First-principles data

crystal; symmetry; case; functional; result; observed
BaTm2ZnO5; Pnma; -; PBE+D3; "cell parameter a 12.186 Å; cell length b 5.650 Å; c 6.987 Å"; a = 12.258, b = 5.684, c = 7.01 Å (diffraction, on the paper's own axes)
KAl3(SO4)2(OH)6; R-3m; -; r²SCANh; "cell parameter a 6.976 Å; c 17.230 Å"; a = 6.96, c = 17.41 Å (alunite)
K3NaSn3Se8; P4/nbm; -; rev-vdW-DF2; "cell parameter a 8.120 Å; c 13.780 Å"; -
CsCl-type RuGa; -; -; HSE06+D3; Ru spin moment 0.21 μB; -
alpha-Tl; -; -; DFT-r2SCAN; "rigidity modulus μ of the isotropic aggregate 5.83 GPa; orientation-averaged Young's modulus 16.5 GPa; isotropic Poisson ratio ν 0.415; c11 36.7 GPa; c12 30.2 GPa; c13 26.9 GPa"; shear modulus = 2.71 GPa, Young's modulus = 7.8 GPa, Poisson's ratio = 0.45 (polycrystal, 295 K), C11 = 41.9 GPa (α-Tl, hcp), C12 = 35.4 GPa (alpha, hcp, single crystal, 295 K, adiabatic), C13 = 29 GPa (single crystal, 300 K, ultrasonic pulse-echo)
defect chalcopyrite CdGa2S4; I-4; -; DFT-r2SCAN; ΔHf -0.84 eV atom⁻¹; -
NiSO4; Cmcm; -; DFT-HSE06; calculated minimum direct energy gap 5.23 eV; -
C15 YIr2; Fd-3m; -; DFT-HSE06; cell parameter a 7.517 Å; a = 7.524 Å (diffraction)
double perovskite Cs2NaFeCl6; Fm-3m; -; vdW-DF3-opt2; cell parameter a 10.256 Å; a = 10.278 Å (30 K, neutron powder diffraction)
defect chalcopyrite HgGa2S4; I-4; on the r2SCAN structure; B3LYP; calculated minimum direct energy gap 2.92 eV; smallest direct gap = 2.84 eV
Na2Ta4O11; R-3c; -; revPBE; ΔHf -2.59 eV atom⁻¹; -
hexagonal Ce2O3; -; -; HSEsol; average volume per atom 15.3 Å³ per atom; Ce2O3 (P321): volume = 15.80 Å³/atom (diffraction)